formula	space group	system	theory	longitudinal speed of sound in a polycrystal [km/s]	transverse speed of sound in a polycrystal [km/s]	elastic Debye temperature [K]	lab value
GeSiC2	R3m	-1.2% isotropic strain within the (11-20) plane	GGA-PBEsol	9.370	5.766	843.9	-
B1 sodium bromide	-	-	PET-OMAD-S (machine-learned potential)	3.369	1.940	216.2	longitudinal speed of sound = 3.33 km/s (rock salt, 300 K, Hill average of single-crystal elastic constants, ultrasonic pulse), transverse speed of sound = 1.912 km/s (NaCl structure, polycrystal, derived from elastic constants and density, VRH average), Debye temperature = 225 K (measured at about half the Debye temperature)
RuCuAl intermetallic	F-43m	-	PET-OMAD-S (machine-learned potential)	5.072	1.600	221.7	-
half-Heusler CoNbSb	F-43m	-	PET-OMAD-S (machine-learned potential)	4.956	2.309	300.2	-
NbRuSi (niobium ruthenium silicide)	F-43m	-	PET-OMAD-S (machine-learned potential)	5.679	2.241	296.1	-
lead (Pb)	Fm-3m	-	EAM (force field)	2.203	0.652	71.55	longitudinal speed of sound = 2050 m/s, transverse speed of sound = 700 m/s (rolled), Debye temperature = 90 K (calorimetric)
zinc-blende ZnSe	F-43m	-	PET-OMAD-S (machine-learned potential)	4.311	2.282	269.5	longitudinal speed of sound = 4.37 km/s, transverse speed of sound = 2.46 km/s, Debye temperature = 278.5 K (from elastic constants, ultrasonic elastic constants at low temperature)
antiperovskite Sc3InB	Pm-3m	-	PET-OMAD-S (machine-learned potential)	5.636	3.294	401.1	-
cubic Ti3Sb	-	-	PET-OMAD-S (machine-learned potential)	4.959	2.357	306.4	Debye temperature = 251 K (polycrystal, calorimetric, T³ term of the low-temperature heat capacity)
perovskite-type YRh3B	Pm-3m	-	PET-OMAD-S (machine-learned potential)	5.615	2.980	409.0	-
rock-salt scandium antimonide	Fm-3m	under 4.5 GPa	PET-OMAD-S (machine-learned potential)	4.788	2.547	297.7	-
GaB3As4	P-43m	-	GGA-PBEsol	6.648	4.107	538.4	-